Calculated properties

Experiment gives Cu2TiTe3 (C2/m) a volume of 22.98 Å³/atom (diffraction). Within r²SCAN+rVV10, Cu$_{2}$TiTe$_{3}$ in C2/m, #12 is found to have a volume per atom of 23.1 A^3/atom.

LiCaCd in Cmcm, #63 was studied in r2SCAN meta-GGA, where its volume per atom equals 25.1 A^3/atom.

LiYPb in F$\bar{4}$3m, #216 was studied in r2SCAN meta-GGA, where its volume per atom equals 29.1 A^3/atom.

Zr$_{11}$Rh$_{7}$ in P1, #1 was studied in r2SCAN meta-GGA, where its volume per atom equals 19.2 A^3/atom.

BaPbSn2O6 in Imm2 was studied in r2SCAN meta-GGA, where its volume per atom equals 13.9 A^3/atom.

LaMg$_{3}$NiIn in Cmcm, #63 was studied in r2SCAN meta-GGA, where its volume per atom equals 22.6 A^3/atom.

Li$_{3}$Bi$_{2}$ScS$_{6}$ in P$\bar{3}$m1, #164 was studied in r2SCAN meta-GGA, where its volume per atom equals 20.3 A^3/atom.

In the lab, Rb2ZnCl4 (Pnma) shows a volume of 30.66 Å³/atom (diffraction). Within r²SCAN+rVV10, Rb2ZnCl4 in Pnma is found to have a volume per atom of 29.3 A^3/atom.

Li5PtBi2 in P-4m2 was studied in r2SCAN meta-GGA, where its volume per atom equals 18.1 A^3/atom.

Within HSE06+D3, YSbBr$_{6}$ in R3, #146 is found to have a volume per atom of 32.8 A^3/atom.

Within r2SCAN meta-GGA, K2CN2 in P21 is found to have a volume per atom of 19.3 A^3/atom.

Within r²SCAN+rVV10, PrPt$_{4}$B in P6/mmm, #191 is found to have a volume per atom of 16.4 A^3/atom.

Within r²SCAN+rVV10, AcTe$_{3}$S in P4/nmm, #129 is found to have a volume per atom of 31.2 A^3/atom.

Within r2SCAN meta-GGA, MnBe$_{3}$ in P6$_{3}$/mmc, #194 is found to have a volume per atom of 9.0 A^3/atom.

As measured, HgBr (I4/mmm) has a volume of 30.00 Å³/atom (diffraction). Within r²SCAN+D4, HgBr in I4/mmm, #139 is found to have a volume per atom of 30.7 A^3/atom.

Measurements on KLiTe (P4/nmm) find a volume of 30.12 Å³/atom (diffraction). KLiTe in P4/nmm, #129 was studied in r2SCAN meta-GGA, where its volume per atom equals 30.1 A^3/atom.